Simulation summary

Task: estimate the r2SCAN+rVV10 result for CuEuFTe (P4/nmm, No. 129).
Answer: E_form -2.1 eV per atom

Task: estimate the r2SCAN result for Bi2Br13Mn2Tl3 (P1, No. 1).
Answer: E_form -1.0 eV per atom

Task: estimate the r2SCAN+rVV10 result for Bi8Mg9 (R-3m, No. 166).
Answer: E_form -0.2 eV per atom

Q: What does r2SCAN give for CaCu2GdGe2 (P-3m1, No. 164)?
A: The E_form is -0.6 eV per atom.

Task: estimate the HSEsol result for Al2MgSe4 (P3m1, No. 156).
Answer: E_form -1.1 eV per atom

Q: What does HSE06 give for LuBi2O4Cl (P4/mmm)?
A: The E_form is -2.0 eV per atom.

Task: estimate the r2SCAN result for LiAlS2 (P212121).
Answer: E_form -1.4 eV per atom

Q: What does r2SCAN give for La6Ni6P17 (I-43m)?
A: The E_form is -1.0 eV per atom.

Task: estimate the r2SCAN result for MoNiP2 (P63/mmc, No. 194).
Answer: E_form -0.6 eV per atom

Task: estimate the r2SCAN result for AgNaO (P42/ncm, No. 138).
Answer: E_form -0.9 eV per atom

Q: What does PBE give for Ni2Si2Tb (I4/mmm, No. 139)?
A: The E_form is -0.9 eV per atom.

Q: What does r2SCAN give for LT-lithium cobalt dioxide?
A: The E_form is -1.8 eV per atom.
In the lab, LiCoO2 (R-3m) shows a formation enthalpy of -679.6 kJ/mol (powder, 300 K).

Task: estimate the r2SCAN result for Ti3Ta2Ge3 (P63/mcm).
Answer: E_form -0.6 eV per atom

Task: estimate the r2SCAN result for TlRu(SO4)2 (R-3).
Answer: E_form -1.3 eV per atom

Q: What does r2SCAN give for B3CrV (Cmcm, No. 63)?
A: The E_form is -0.6 eV per atom.

Task: estimate the r2SCAN result for ThTe (Pm-3m).
Answer: E_form -1.2 eV per atom